{"compound": "hexagonal zinc telluride", "space_group": "P63mc, no. 186", "method": "PET-OMAD-S (machine-learned potential)", "volume [Å^3/atom]": 28.0, "experiment": "volume 27.59 Å³/atom (diffraction)"}
{"compound": "cubic calcium stannate", "method": "LDA", "volume [Å^3/atom]": 12.6, "experiment": "volume 10.97 Å³/atom (diffraction)"}
{"compound": "ordered Hf0.5Zr0.5O2", "space_group": "Pmmn, no. 59", "system": "(001) plane strained biaxially by -1.5%", "method": "r²SCAN", "volume [Å^3/atom]": 10.9}
{"compound": "GeSi2", "space_group": "P-3m1, no. 164", "system": "-2.4% axial strain in the [1-100] direction", "method": "rSCAN", "volume [Å^3/atom]": 20.7}
{"compound": "TaSc", "space_group": "Pmmn, no. 59", "method": "PBE", "volume [Å^3/atom]": 20.6}
{"compound": "Zn5Pt3", "space_group": "Pmm2, no. 25", "system": "(001) plane strained biaxially by -0.75%", "method": "MACE-MPA-0 (machine-learned potential)", "volume [Å^3/atom]": 14.6}
{"compound": "Ni3PtFe2Mn2", "space_group": "Amm2, no. 38", "method": "PBEsol", "volume [Å^3/atom]": 11.8}
{"compound": "Nb3HfN4", "space_group": "Imm2, no. 44", "system": "(100) plane strained biaxially by +2%", "method": "PBEsol", "volume [Å^3/atom]": 10.9}
{"compound": "In2Zr3Ba3N2", "space_group": "P-4m2, no. 115", "method": "PBEsol", "volume [Å^3/atom]": 24.2}
{"compound": "SnGe4Si7", "space_group": "Cm", "system": "+0.75% uniaxial strain along [010]", "method": "PBE", "volume [Å^3/atom]": 22.7}
{"compound": "Sn3Si", "space_group": "P3m1", "system": "-2% biaxial strain in the (0001) plane", "method": "PBE+D3(BJ)", "volume [Å^3/atom]": 30.5}
{"compound": "TiO2", "space_group": "P6222", "method": "GFN1-xTB (tight binding)", "volume [Å^3/atom]": 17.0, "experiment": "TiO2 (P42/mnm): volume 10.39 Å³/atom (300 K, diffraction)"}